DFT results

1. ordered BiSbSe$_{1.5}$S$_{0.5}$Te (Pm, monoclinic), two-dimensional (2D) nanosheet, 1 monolayer: HSE06+D3(BJ) (remark: doubtful) ionization potential 6.0 eV
2. MgSnN$_{2}$ (R3m, rhombohedral), (11$\bar{2}$0) face, 10.1-Å-thick slab: DFT-PBE theoretical band gap 0.2 eV [measured: bulk MgSnN2 (alloy, Fm-3m): band gap = 2.3 eV]